DFT results

- Cd2MgBeSe4 (P-42m, No. 111): MACE-MPA-0 (machine-learned potential) VRH shear modulus G 19.24 GPa, E_Hill 51.05 GPa, elastic stiffness constant C11 65.02 GPa, elastic stiffness constant C12 41.05 GPa, elastic stiffness constant C13 40.83 GPa, elastic stiffness constant C33 65.53 GPa
- Mn5Ge (P-3m1): PET-OMat-S (machine-learned potential) VRH shear modulus G 69.35 GPa, E_Hill 178.9 GPa, elastic stiffness constant C11 283.7 GPa, elastic stiffness constant C12 98.09 GPa, elastic stiffness constant C13 62.89 GPa, elastic stiffness constant C33 266.3 GPa
- MgTaVO2F8 (Cm): PET-OMat-S+D3(BJ) (machine-learned potential) VRH shear modulus G 12.38 GPa, E_Hill 32.18 GPa, VRH Poisson's ratio 0.300
- AgLa2Sr (P4mm, No. 99): PET-OMat-S (machine-learned potential) VRH shear modulus G 13.27 GPa, E_Hill 33.12 GPa, elastic stiffness constant C11 41.69 GPa, elastic stiffness constant C12 9.82 GPa, elastic stiffness constant C13 15.98 GPa, elastic stiffness constant C33 30.77 GPa
- Sc3PtZn3Si2 (P-62m): PET-MAD-S 1.6 (machine-learned potential) VRH shear modulus G 59.83 GPa, E_Hill 150.0 GPa, elastic stiffness constant C11 165.3 GPa, elastic stiffness constant C12 45.60 GPa, elastic stiffness constant C13 81.28 GPa, elastic stiffness constant C33 173.3 GPa
- ordered Ge0.5Si0.5S2 (I-4, No. 82): PET-OMat-S (machine-learned potential) VRH shear modulus G 15.77 GPa, E_Hill 38.00 GPa, elastic stiffness constant C11 43.27 GPa, elastic stiffness constant C12 -1.53 GPa, elastic stiffness constant C13 19.54 GPa, elastic stiffness constant C33 37.49 GPa
- Ga2Ru (Fddd, No. 70): DFT-PBEsol VRH shear modulus G 98.98 GPa, E_Hill 251.3 GPa, VRH Poisson's ratio 0.270, polycrystalline longitudinal sound velocity 5.718 km s⁻¹, polycrystalline shear wave velocity 3.211 km s⁻¹, Debye temperature ΘD from the average sound velocity 442.8 K; vs lab value: Debye temperature 450 K (orthorhombic TiSi2 type, ceramic, from elastic constants, ultrasonic pulse echo)
- InYScAl (F-43m): SevenNet-0 (machine-learned potential) VRH shear modulus G 12.07 GPa, E_Hill 34.27 GPa, elastic stiffness constant C11 75.01 GPa, elastic stiffness constant C12 68.28 GPa, elastic stiffness constant C44 26.25 GPa, VRH Poisson's ratio 0.419
- Ag2ScGaSe4 (I-4): PET-MAD-S 1.6 (machine-learned potential) VRH shear modulus G 10.34 GPa, E_Hill 29.10 GPa, elastic stiffness constant C11 60.01 GPa, elastic stiffness constant C12 47.87 GPa, elastic stiffness constant C13 47.18 GPa, elastic stiffness constant C33 61.21 GPa
- ZnRbAs (P-6m2, No. 187): DFT-PBEsol VRH shear modulus G 23.04 GPa, E_Hill 56.47 GPa, elastic stiffness constant C11 97.90 GPa, elastic stiffness constant C12 30.74 GPa, elastic stiffness constant C13 7.56 GPa
- Ga7As3Sb4 (R3m, No. 160): DFT-PBEsol VRH shear modulus G 33.42 GPa, E_Hill 83.91 GPa, elastic stiffness constant C11 105.6 GPa, elastic stiffness constant C12 36.35 GPa, elastic stiffness constant C13 28.62 GPa, elastic stiffness constant C33 116.5 GPa
- Rb4AuICl2 (P2/m): MACE-MPA-0 (machine-learned potential) VRH shear modulus G 5.93 GPa, E_Hill 15.37 GPa, VRH Poisson's ratio 0.295, polycrystalline longitudinal sound velocity 2.362 km s⁻¹, polycrystalline shear wave velocity 1.273 km s⁻¹, Debye temperature ΘD from the average sound velocity 122.0 K
- MgBaAsBr (P4/nmm, No. 129): PET-MAD-S 1.6 (machine-learned potential) VRH shear modulus G 17.41 GPa, E_Hill 44.31 GPa, elastic stiffness constant C11 61.43 GPa, elastic stiffness constant C12 23.58 GPa, elastic stiffness constant C13 18.92 GPa, elastic stiffness constant C33 49.23 GPa
- AlWO4 (C2/m, No. 12): DFT-PBEsol VRH shear modulus G 143.6 GPa, E_Hill 362.9 GPa, VRH Poisson's ratio 0.264, polycrystalline longitudinal sound velocity 7.648 km s⁻¹, polycrystalline shear wave velocity 4.332 km s⁻¹
- AlGa2In3P6 (P-4m2, No. 115): PET-OMat-S (machine-learned potential) VRH shear modulus G 37.44 GPa, E_Hill 94.98 GPa, elastic stiffness constant C11 125.5 GPa, elastic stiffness constant C12 28.61 GPa, elastic stiffness constant C13 50.98 GPa, elastic stiffness constant C33 103.2 GPa
- NbKS3 (Amm2, No. 38): DFT-PBEsol VRH shear modulus G 18.35 GPa, E_Hill 48.54 GPa, VRH Poisson's ratio 0.323, polycrystalline longitudinal sound velocity 4.614 km s⁻¹, polycrystalline shear wave velocity 2.360 km s⁻¹, Debye temperature ΘD from the average sound velocity 276.7 K
- Ta3Ru2In3 (P-62m): PET-MAD-S 1.6 (machine-learned potential) VRH shear modulus G 60.89 GPa, E_Hill 161.7 GPa, elastic stiffness constant C11 241.0 GPa, elastic stiffness constant C12 135.1 GPa, elastic stiffness constant C13 98.38 GPa, elastic stiffness constant C33 261.6 GPa
- PdPtFe2 (P4/mmm, No. 123): EAM (force field) VRH shear modulus G 55.43 GPa, E_Hill 151.8 GPa, elastic stiffness constant C11 256.1 GPa, elastic stiffness constant C12 171.8 GPa, elastic stiffness constant C13 178.4 GPa, elastic stiffness constant C33 199.3 GPa
- PdHfGe (F-43m, No. 216): PET-OMat-S (machine-learned potential) VRH shear modulus G 53.54 GPa, E_Hill 141.1 GPa, elastic stiffness constant C11 178.1 GPa, elastic stiffness constant C12 104.9 GPa, elastic stiffness constant C44 69.09 GPa, VRH Poisson's ratio 0.318
- AlBAsSb (Pmm2, No. 25): PET-MAD-S 1.6 (machine-learned potential) VRH shear modulus G 48.92 GPa, E_Hill 120.9 GPa, VRH Poisson's ratio 0.235, calculated Vickers hardness (empirical relation) 7.387 GPa, polycrystalline longitudinal sound velocity 5.471 km s⁻¹, polycrystalline shear wave velocity 3.219 km s⁻¹
- WCd2MgN4 (I-42m, No. 121): DFT-PBEsol VRH shear modulus G 44.96 GPa, E_Hill 120.8 GPa, elastic stiffness constant C11 169.2 GPa, elastic stiffness constant C12 104.1 GPa, elastic stiffness constant C13 108.8 GPa
- Pd7Tl (I4/mmm): GFN1-xTB (tight binding) VRH shear modulus G 22.17 GPa, E_Hill 62.61 GPa, elastic stiffness constant C11 135.4 GPa, elastic stiffness constant C12 115.2 GPa, elastic stiffness constant C13 107.6 GPa, elastic stiffness constant C33 133.5 GPa
- PdHfAg (P4/nmm, No. 129): DFT-PBEsol VRH shear modulus G 47.06 GPa, E_Hill 127.0 GPa, elastic stiffness constant C11 165.3 GPa, elastic stiffness constant C12 138.9 GPa, elastic stiffness constant C13 117.9 GPa, elastic stiffness constant C33 179.1 GPa
- Sn5Si7 (P3m1, No. 156): PET-OMAD-S (machine-learned potential) VRH shear modulus G 24.46 GPa, E_Hill 64.58 GPa, elastic stiffness constant C11 96.48 GPa, elastic stiffness constant C12 39.34 GPa, elastic stiffness constant C13 38.80 GPa, elastic stiffness constant C33 112.9 GPa